rev-vdW-DF2 run on rhombohedral SSnTe (R3m, #160), at 2 GPa finished: theoretical band gap = 0.00 eV
DFT (PBEsol) run on HfSi3O8 (Cmmm) (remark: doubtful: it includes the strain energy of another functional's geometry) finished: E_f = -2.86 eV atom⁻¹
PET-OMAD-S (machine-learned potential) run on hexagonal Cu6Ir3Pt (P-6m2, #187), -2.4% biaxial strain in the (0001) plane finished: average volume per atom = 12.5 Å3/atom
DFT (PBE) run on monoclinic NiPt2Si4Ti (Pm, #6), +2.25% uniaxial strain along [010], other dimensions held finished: mean nearest-neighbour distance = 2.439 Å, shortest bond length from Pt to its first coordination sphere = 2.436 Å, longest Pt bond length in the first coordination shell = 3.020 Å
DFT-LDA run on monoclinic Si8TaW3 (P2/m, #10) finished: D(E) averaged from about 0.4 eV below to about 0.4 eV above EF = 0.227 states/eV per atom
DFT (PBEsol) run on orthorhombic CoNiSi2 (Pmn2_1, #31) finished: D(E) averaged from about 0.2 eV below to about 0.2 eV above EF = 0.315 states/eV per atom
MACE-MPA-0 (machine-learned potential) run on GaAl (R-3m) finished: average volume per atom = 17.3 Å3/atom
DFT (PBE) run on TiSi2TaC4 (P3m1), -1.5% uniaxial strain along [0001] finished: average volume per atom = 12.1 Å3/atom
DFT (PBEsol) run on Ru (Fm-3m) finished: average volume per atom = 13.6 Å3/atom [measured: Ru (P63/mmc): volume 13.55 Å³/atom (diffraction)]
PET-MAD-S 1.6+D3(BJ) (machine-learned potential) run on monoclinic F8HfTi (P2, #3) finished: Hill-averaged shear modulus GH = 10.16 GPa, Young's modulus (Voigt–Reuss–Hill average) = 24.94 GPa
DFT (PBEsol) run on cubic Ca3O4V (Pm-3m, #221) finished: E_f = -2.62 eV atom⁻¹
DFT (PBE) run on rock-salt titanium mononitride (Fm-3m, #225) finished: D(E) averaged from about 0.2 eV below to about 0.2 eV above EF = 0.406 states/eV per atom, mean carrier speed at the Fermi energy = 7.285 10⁵ m/s
SCAN run on Co2Ni2SnGe (P3m1), at 5 GPa finished: D(E) averaged from about 0.2 eV below to about 0.2 eV above EF = 0.846 states/eV per atom
PET-OMat-S (machine-learned potential) run on Mn3CoN (R3m) finished: average volume per atom = 10.8 Å3/atom
SevenNet-0 (machine-learned potential) run on LiNbO3 (C2/m) finished: E_f = -2.45 eV atom⁻¹ [measured: LiNbO3 (R3c): formation enthalpy -1338 kJ/mol]
DFT (PBEsol) run on AuCu3-type In3Sc (Pm-3m, #221), -3.6% uniaxial strain along [111] finished: D(E) averaged from about 0.2 eV below to about 0.2 eV above EF = 0.485 states/eV per atom, uniaxial stress (+ tensile, − compressive) = -3.217 GPa